Simulation summary

tetragonal PbTiO3 in P4mm by revPBE => calculated direct band gap 2.259 eV
AuReO$_4$ in I4$_1$/a, same cell size and shape as AgReO$_4$ by PBEsol+U => calculated direct band gap 0.933 eV
3C-SiC in F-43m by r2SCAN => calculated direct band gap 5.062 eV; vs measured: smallest direct gap = 6.0 eV (3C, 298 K)
ordered Ga$_{0.2}$In$_{0.8}$P in Imm2, external pressure of 0.5 GPa by PBE => calculated direct band gap 0.515 eV; vs measured: Ga0.2In0.8P (alloy, F-43m) at ambient pressure: band gap = 1.54 eV (single crystal, 300 K, direct, absorption)
InGaAl2Sb4 in P-4m2 by PBE => calculated direct band gap 0.293 eV
SnGeSiN$_4$ in P2$_1$/m by SCAN => calculated direct band gap 2.331 eV
ordered Sn$_{0.3}$Si$_{0.7}$ in R3m, -2.4% equibiaxial strain in (0001) by HSEsol => calculated direct band gap 0.950 eV
2H-molybdenum ditelluride, ε_[1$\bar{1}$00] = +3.6%, uniaxial by GW (G0W0@PBE) => calculated direct band gap 1.121 eV; vs measured: unstrained MoTe2 (P63/mmc): smallest direct gap = 1.06 eV (spectroscopic ellipsometry)
YGaN$_2$ in P$\bar{4}$m2, ε_[001] = -1.5%, uniaxial by HSE06@PBE => calculated direct band gap 2.777 eV
ordered Ga$_{0.5}$Al$_{0.5}$N in P3m1, ε_[11$\bar{2}$0] = -1.5%, uniaxial by LDA => calculated direct band gap 3.009 eV
GaAl2PAs2 in P3m1 by GW (G0W0@PBE) => calculated direct band gap 1.859 eV
6H-BTO, ε_[0001] = +2%, uniaxial by r2SCAN => calculated direct band gap 2.246 eV; vs measured: unstrained BaTiO3 (tetragonal, P4mm): smallest direct gap = 3.05 eV (single crystal, 298 K, from k^2 extrapolation, optical absorption edge)
3R-molybdenum disulphide by PBE+D3(BJ) => calculated direct band gap 1.752 eV
Li$_3$SnC$_2$ in Imm2 by HSE06@PBE => calculated direct band gap 1.377 eV
MgPbO$_2$ in P4/nmm by rev-vdW-DF2 => calculated direct band gap 1.797 eV
Cu$_2$InScO$_4$ in P2/m by PBE => calculated direct band gap 1.432 eV